Simulation summary

[PBE+D3(BJ)] TaTe₂ (tantalum ditelluride) [No. 186], two-dimensional structure, 1 layer thick: energy of cleavage = 0.68 J m-2
[LDA] ordered Zr₀.₂₅Ti₀.₇₅O₂ [No. 65]: computed largest spacing between adjacent energy levels near the Fermi level = 1.966 eV, computed HOMO-LUMO energy gap ΔEHL = 1.966 eV
[GGA-PBEsol] InGaAlP3 [Imm2], (010) surface, 5.9 Å film: ionisation energy = 5.34 eV
[r²SCAN] bcc Fe [Im-3m], (110) surface, 5.9 Å film: workfunction = 4.87 eV [measured: work function 5 eV (single crystal, (110) face)]
[WC] Sr2SbCl [P3m1], neutral Sr vacancy (6-fold site), 36-atom cell (remark: doubtful: the moment doesn't fit the electron count, so bands are partly filled on this k-mesh): total magnetization of the cell = 0.514 Bohr magnetons, maximum atom-resolved spin moment = 0.116 Bohr magnetons
[LDA] La₃Co₄Sn₁₃ [No. 223], neutral tin-on-cobalt antisite defect, 40 atoms per supercell: mean density of states in a window of roughly ±0.4 eV centred on EF = 0.456 states/eV per atom
[GGA-PBEsol] Na₈SnGeO₆ [No. 1]: enthalpy of formation = -1.46 eV/atom
[r²SCAN+SOC] Hf2Zr3N5 [C2/m], (100) surface, 9.3 Å film (remark: doubtful: it includes the strain energy of another functional's geometry): γ_surf = 2.63 J m-2
[PET-OMAD-S (machine-learned potential)] Zr2InN [P63/mmc], Ge substituting for In, 1 in 8: ΔE_sub = -0.20 eV
[GGA-PBEsol] TiNbCN(112̄0) slab [No. 160], slab thickness = 6.1 Å: γ_surf = 3.17 J m-2
[RPBE] hexagonal close-packed titanium(0001) slab, slab thickness = 9.3 Å: workfunction = 4.33 eV [measured: work function 4.45 eV ((0001) face)]
[LDA] GaAlSb2 [R3m], (11-20) surface, 4.3 Å film: conduction band minimum below the vacuum level = 3.96 eV